| Crystal | Symmetry | Case | Method | Remark | Result | measured |
|---|---|---|---|---|---|---|
| B2 CoAl | - | Ti_Co center, 1 of 16 replaced | GGA-PBEsol | - | electronic DOS in a window of about ±0.4 eV centered on the Fermi energy 0.582 states/eV per atom; spin polarization around the Fermi energy 13.47 %; total magnetization of the cell 2.382 μB; largest on-site spin moment 0.373 μB | - |
| rhombohedral CrRu2Sn | R-3m, rhombohedral | Fe_Cr center, 1 of 8 replaced | MGGAC | doubtful: the average over energy may be far from the value at the Fermi level itself, and can even change the other way | electronic DOS in a window of about ±0.4 eV centered on the Fermi energy 0.274 states/eV per atom | - |
| rhombohedral Sc4Pt2PdAg | R-3m, rhombohedral | Hf_Sc center (8-fold site), 1 of 16 replaced | GGA-PBEsol | - | electronic DOS in a window of about ±0.4 eV centered on the Fermi energy 0.729 states/eV per atom | - |
| trigonal Hf3Ta2Ga3 | P-31m, trigonal | Ta_Ga[0] center, simulation box of 48 atoms | HISS | - | electronic DOS in a window of about ±0.4 eV centered on the Fermi energy 0.356 states/eV per atom | - |
| BaAg2 | Cmmm | Li substituting for Ag, 1 in 16 | GGA-PBEsol | doubtful | electronic DOS in a window of about ±0.4 eV centered on the Fermi energy 0.424 states/eV per atom | - |
| tetragonal La2AlSi2 | P4/mbm, tetragonal | V_La[0] center, simulation box of 30 atoms | BEEF-vdW | - | electronic DOS in a window of about ±0.4 eV centered on the Fermi energy 0.467 states/eV per atom | - |
| trigonal Nb3WMn8 | P3m1, trigonal | - | r²SCAN+rVV10 | - | electronic DOS in a window of about ±0.4 eV centered on the Fermi energy 1.341 states/eV per atom | - |
| tetragonal MgHf2Pd9 | P4/mmm, tetragonal | V_Pd[0] center (site 4 of 4), simulation box of 24 atoms | GGA-PBEsol | - | electronic DOS in a window of about ±0.4 eV centered on the Fermi energy 0.479 states/eV per atom | - |
| orthorhombic FeSn2 | Fmmm, orthorhombic | As_Fe center, 1 of 12 replaced | r2SCAN meta-GGA | - | electronic DOS in a window of about ±0.4 eV centered on the Fermi energy 0.486 states/eV per atom; spin polarization around the Fermi energy 0.00 %; total magnetization of the cell 2.556 μB; largest on-site spin moment 2.712 μB | - |
| tetragonal Ti3B2 | P4/mbm, tetragonal | V_Ti[0] center (12-fold site), simulation box of 30 atoms | r2SCAN meta-GGA | - | electronic DOS in a window of about ±0.4 eV centered on the Fermi energy 0.818 states/eV per atom | - |
| trigonal Ti2TaB6 | P-31m, trigonal | - | r²SCAN+SOC | - | electronic DOS in a window of about ±0.4 eV centered on the Fermi energy 0.214 states/eV per atom | - |
| monoclinic HfSe3 | P21/m, monoclinic | Pb_Se center (site 2 of 3), 1 of 24 replaced | rVV10 | - | electronic DOS in a window of about ±0.4 eV centered on the Fermi energy 0.136 states/eV per atom | - |
| hexagonal Ti4GaGeN2 | P-6m2, hexagonal | - | DFT-LDA | - | electronic DOS in a window of about ±0.4 eV centered on the Fermi energy 0.498 states/eV per atom | - |
| trigonal RuTlTeO6 | P312, trigonal | Ru_i[0] center, simulation box of 27 atoms | HSE06 hybrid DFT | - | electronic DOS in a window of about ±0.4 eV centered on the Fermi energy 0.145 states/eV per atom; spin polarization around the Fermi energy -15.24 %; total magnetization of the cell 5.007 μB; largest on-site spin moment 1.064 μB | - |
| Pd3In | Pm-3m | Pb substituting for Pd, 1 in 24 | r2SCAN meta-GGA | - | electronic DOS in a window of about ±0.4 eV centered on the Fermi energy 0.471 states/eV per atom | - |
| monoclinic BaAg12 | C2/m, monoclinic | Ag_i[0] center, simulation box of 26 atoms | HISS | - | electronic DOS in a window of about ±0.4 eV centered on the Fermi energy 0.235 states/eV per atom | - |
| cubic Na16Ba6N | Im-3m, cubic | V_Na[0] center (8-fold site), simulation box of 46 atoms | HSE06 hybrid DFT | - | electronic DOS in a window of about ±0.4 eV centered on the Fermi energy 0.675 states/eV per atom | - |
| Hf3Zr2Nb2N7 | R3m | Bi substituting for Nb (site 2 of 2), 25% Bi | GGA-PBEsol | - | electronic DOS in a window of about ±0.4 eV centered on the Fermi energy 0.321 states/eV per atom | - |
| Mg3Zn2Sn | P4/mmm | neutral Zn-on-Sn antisite, 54-atom cell | optB88-vdW | - | electronic DOS in a window of about ±0.4 eV centered on the Fermi energy 0.362 states/eV per atom | - |
| hexagonal Ba3LaRu2O9 | P63/mmc, hexagonal | - | GGA-PBEsol | - | electronic DOS in a window of about ±0.4 eV centered on the Fermi energy 0.379 states/eV per atom; spin polarization around the Fermi energy -50.42 %; largest on-site spin moment 0.802 μB | ordered moment = 1.4 μB (6-layer polytype, for Ru, 1.6 K, neutron powder diffraction) |
| TiMo3S5Se3 | Cm | In substituting for Mo (site 3 of 3), 1 in 6 | r²SCAN+rVV10 | - | electronic DOS in a window of about ±0.4 eV centered on the Fermi energy 0.307 states/eV per atom | - |
| tetragonal Sr2Pt3AgSn4 | P-4m2, tetragonal | V_Sn[0] center (site 3 of 3), simulation box of 30 atoms | r2SCAN meta-GGA | - | electronic DOS in a window of about ±0.4 eV centered on the Fermi energy 0.441 states/eV per atom | - |
| Ca6TaO8 | I4/mmm | N substituting for O (6-fold site), 1 in 16 | HSE06 hybrid DFT | - | electronic DOS in a window of about ±0.4 eV centered on the Fermi energy 0.240 states/eV per atom | - |
| tetragonal Ti12AgZn3 | P4/mmm, tetragonal | - | r2SCAN meta-GGA | - | electronic DOS in a window of about ±0.4 eV centered on the Fermi energy 1.229 states/eV per atom | - |
| trigonal Sc2C | P-3m1, trigonal | Ti_Sc center, 1 of 18 replaced | vdW-DF-cx | - | electronic DOS in a window of about ±0.4 eV centered on the Fermi energy 0.866 states/eV per atom | - |
| tetragonal SrRhIrGe2 | I-4m2, tetragonal | Ge_Rh[0] center, simulation box of 25 atoms | HSEsol | - | electronic DOS in a window of about ±0.4 eV centered on the Fermi energy 0.293 states/eV per atom | - |
| orthorhombic Mo2Ir5Pt | Amm2, orthorhombic | Pt_Ir[0] center (site 3 of 3), simulation box of 32 atoms | SCAN+rVV10 | - | electronic DOS in a window of about ±0.4 eV centered on the Fermi energy 0.691 states/eV per atom | - |
| tetragonal SnGe3 | I-42d, tetragonal | V_Sn[0] center, simulation box of 32 atoms | DFT-LDA | - | electronic DOS in a window of about ±0.4 eV centered on the Fermi energy 0.210 states/eV per atom | - |
| tetragonal GdFeSi | P4/nmm, tetragonal | Fe_i[0] center, simulation box of 24 atoms | r2SCAN meta-GGA | doubtful | electronic DOS in a window of about ±0.4 eV centered on the Fermi energy 0.739 states/eV per atom; spin polarization around the Fermi energy -11.73 %; total magnetization of the cell 77.23 μB; largest on-site spin moment 7.330 μB | - |
| orthorhombic Ba2CuO3 | Immm, orthorhombic | Cl_O center (next to 1 Cu), 1 of 15 replaced | DFT-LDA | - | electronic DOS in a window of about ±0.4 eV centered on the Fermi energy 0.172 states/eV per atom | - |
| Co2Al5 | P63/mmc | Fe substituting for Al (next to 6 Al and 6 Co), 1 in 20 | GGA-PBEsol | - | electronic DOS in a window of about ±0.4 eV centered on the Fermi energy 0.400 states/eV per atom; spin polarization around the Fermi energy -13.60 %; total magnetization of the cell 2.988 μB; largest on-site spin moment 2.069 μB | - |
| L12 TiCo3 | - | Ge_Ti center, 1 of 8 replaced | r2SCAN meta-GGA | doubtful | electronic DOS in a window of about ±0.4 eV centered on the Fermi energy 0.827 states/eV per atom; spin polarization around the Fermi energy -73.63 %; largest on-site spin moment 1.327 μB | - |